Simulation summary

When NiCuAl2 [P-6m2] is calculated with PBEsol, the calculated bandgap is 0.00 eV. We ran r2SCAN+SOC on the indium aluminum nitride In$_{2}$Al$_{3}$N$_{5}$ [R-3m] and found that its calculated bandgap is 2.91 eV. We ran DD-RSH-CAM on chalcopyrite CdGeP$_{2}$ (-0.5% [001] uniaxial strain) and found that its calculated bandgap is 1.65 eV. In the lab, unstrained CdGeP2 (I-42d) shows a band gap of 1.8 eV. When Al2PtPd [P4/mmm] is calculated with HSE06, the calculated bandgap is 0.00 eV. We ran HSE06 on KBa$_{2}$O$_{6}$At [R-3] and found that its calculated bandgap is 3.22 eV. We ran r2SCAN on Cu2CdGeSeS3 [P1] and found that its calculated bandgap is 0.62 eV. When the indium gallium aluminum arsenide In$_{2}$GaAlAs$_{4}$ [P3m1] is calculated with M06-SX, the calculated bandgap is 0.82 eV. We ran vdW-DF-cx on InGa$_{3}$AsSb$_{3}$ [Cm] and found that its calculated bandgap is 0.00 eV. When BeCu2Cl4 [I-42m] (at 4 GPa) is calculated with HSE06, the calculated bandgap is 4.15 eV. We ran WC on orthorhombic NiSe$_{2}$ and found that its calculated bandgap is 0.00 eV. We ran r2SCAN on the niobium phosphide Nb$_{2}$P$_{3}$ [P-6m2] and found that its calculated bandgap is 0.00 eV. When the cadmium zinc sulfide CdZnS$_{2}$ [P-4m2] (+1.6% [001] uniaxial strain) is calculated with DSH, the calculated bandgap is 2.93 eV. When HfPtS$_{2}$Se$_{2}$ [Cm] (fixed TiPtS$_{2}$Se$_{2}$ cell) is calculated with HSE03, the calculated bandgap is 0.54 eV. We ran HISS on intermetallic SrCu$_{3}$Zn$_{2}$ [P6/mmm] (fixed SrRh$_{3}$Zn$_{2}$ cell) and found that its calculated bandgap is 0.00 eV. When SiH3Br [Cmc21] (at 4 GPa) is calculated with HSE06+D3, the calculated bandgap is 5.46 eV. We ran HSE06 on B$_{3}$As$_{2}$Sb [Imm2] and found that its calculated bandgap is 1.42 eV.